Simulation summary

Formula  Space group  Case  experimental value  Functional  Remark  Result
Sb3N5  Cmcm  (001)-oriented surface, slab thickness = 15.6 Å  -  PBEsol  -  electron affinity χ 5.5 eV
Sc5InAlN7  Cm  neutral Sc vacancy (site 4 of 5), 28-atom cell, from the pure elements  -  r2SCAN  doubtful: it includes the strain energy of another functional's geometry  defect formation energy 9.7 eV
tungsten diselenide  -  2D form  -  PBE  -  electron affinity χ 3.3 eV
CdHgS2  R3m  -  -  HSE06  -  computed largest energy gap near the Fermi level 1.225 eV; computed gap between the highest occupied and lowest unoccupied levels 1.225 eV
TaNbO5  Pmn2_1  -  -  PBEsol  -  mass density 6.068 g/cm3; mean nearest-neighbour (NN) spacing 1.879 Å; unit-cell parameter a 3.831 Å; length of lattice vector b 3.906 Å; unit cell dimension c 12.94 Å; average bond length from Ta to its 6 closest atoms 1.991 Å
Al2Ga2P3As  Amm2  -  -  PET-OMat-S (machine-learned potential)  -  volume 22 Å^3/atom
chalcopyrite MgSiN2  I-42d  -  MgSiN2 (wurtzite-type superstructure, orthorhombic, Pna21): band gap 5.6 eV (powder, X-ray absorption and emission spectroscopy)  HSEsol  -  computed largest energy gap near the Fermi level 4.666 eV; computed gap between the highest occupied and lowest unoccupied levels 4.666 eV
alpha-quartz silica  -  -  SiO2 (P42/mnm): optical gap 8.75 eV (single crystal, 290 K, optical absorption threshold)  HSE06@PBE  -  computed E_g (direct) 7.970 eV